{"formula": "NiAl", "sg": "R-3m", "measured": "NiAl (Pm-3m): volume = 11.96 Å³/atom (diffraction)", "xc": "GGA-PBE", "cell volume per atom [Å^3/atom]": 12.6}
{"formula": "geikielite (MgTiO3)", "sg": "R-3", "measured": "volume = 10.25 Å³/atom (diffraction)", "xc": "PET-OMAD-S (machine-learned potential)", "cell volume per atom [Å^3/atom]": 10.2}